HISS+SOC run on orthorhombic CaPb2F6 (Immm) finished: calculated minimum direct band gap = 6.423 eV
DD-r²SCANH run on scheelite-type ScVO4, +1.5% biaxial strain in the (001) plane finished: calculated minimum direct band gap = 4.347 eV; vs experimental value: unstrained ScVO4 (I41/amd): optical gap 3.49 eV (77 K, lowest band of the luminescence excitation spectrum)
LDA run on rhombohedral NaNbN2 (R-3m) finished: calculated minimum direct band gap = 1.367 eV
HSE06 run on monoclinic Ge2BiInSe5 (Cm) finished: calculated minimum direct band gap = 1.213 eV, directional harmonic mean hole mass ⟨1/m_h*⟩⁻¹ = 0.277 m_e
DD-RSH-CAM run on In3AlP3As (Amm2), +2.4% biaxial strain in the (010) plane finished: calculated minimum direct band gap = 1.278 eV
HISS+SOC run on orthorhombic Sr2MgP2 (Cmc2_1) finished: calculated minimum direct band gap = 2.525 eV
AM05 run on monoclinic K3RbGe2As4 (Cm), +2% uniaxial strain along [100] finished: calculated minimum direct band gap = 1.080 eV
HSE06 run on ZrGeO4 (Cmmm), -2.25% biaxial strain in the (010) plane, other dimensions held finished: calculated minimum direct band gap = 3.348 eV
evGW0@r²SCAN run on tetragonal CaCdO2 (P4/mmm) finished: calculated minimum direct band gap = 2.860 eV; vs experimental value: Cd0.5Ca0.5O (alloy, Fm-3m): optical gap 2.83 eV
SG4 run on CdZnTe2 (R3m) finished: calculated minimum direct band gap = 0.783 eV
HISS run on tetragonal CdHgZn2Te4 (I-4) finished: calculated minimum direct band gap = 1.681 eV
TASK run on alpha-P4S5 finished: calculated minimum direct band gap = 3.136 eV